[r2SCAN] zircon-type YbAsO4, [001] axis strained uniaxially by -3%: atomic volume = 12.4 Å³/atom; vs experiment: unstrained YbAsO4 (I41/amd): volume 12.64 Å³/atom (293 K, diffraction)
[r2SCAN] R-phase NiTi (P-3), [0001] axis strained uniaxially by -1%: atomic volume = 13.3 Å³/atom; vs experiment: unstrained NiTi (P-3): volume 13.66 Å³/atom (diffraction)
[LDA (VWN)] Nb7Ru (I4/mmm): theoretical band gap = 0.00 eV
[WC] TaNb2 (Fd-3m): formation energy per atom = 0.12 eV/atom